Simulation summary

As measured, HgY (Pm-3m) has a volume of 24.92 Å³/atom (diffraction). vdW-DF-cx gives HgY [Pm-3m, #221] a volume of 24.2 Å³/atom.
DFT (PBE) gives ordered AlP$_{0.5}$As$_{0.5}$ [R3m, #160] a single-crystal elastic constant C13 of 37.28 GPa, a single-crystal elastic constant C33 of 149.1 GPa, a single-crystal elastic constant C44 of 38.23 GPa, a ν$_{VRH}$ of 0.257, an empirically estimated Vickers hardness of 6.533 GPa and a longitudinal wave velocity of the polycrystalline aggregate of 6.642 km/s.
MACE-MPA-0 (machine-learned potential) predicts that Ni$_4$O$_5$ [Cmcm, #63] (remark: without LO-TO splitting) has a highest-frequency Γ mode without LO–TO splitting of 472 cm^-1.
DFT (PBEsol) predicts that D03 TaW$_3$ (remark: without LO-TO splitting) has a highest-frequency Γ mode without LO–TO splitting of 205 cm^-1.
optB88-vdW gives HfN$_3$TiZr [P3m1, #156] (+1.2% biaxial strain in the (0001) plane) a DOS within ~0.2 eV of E$_F$ of 0.363 states/eV per atom.
DFT (PBE) gives AuInO [P4/mmm, #123] an E$_f$ of 0.05 eV per atom.
PET-MAD-S 1.6+D3(BJ) (machine-learned potential) gives Ba2ZnMoO6 [Fm-3m] a volume of 13.2 Å³/atom.
AM05 gives Mg$_3$SeTe$_2$ [P-3m1, #164] a theoretical band-gap energy of 0.50 eV.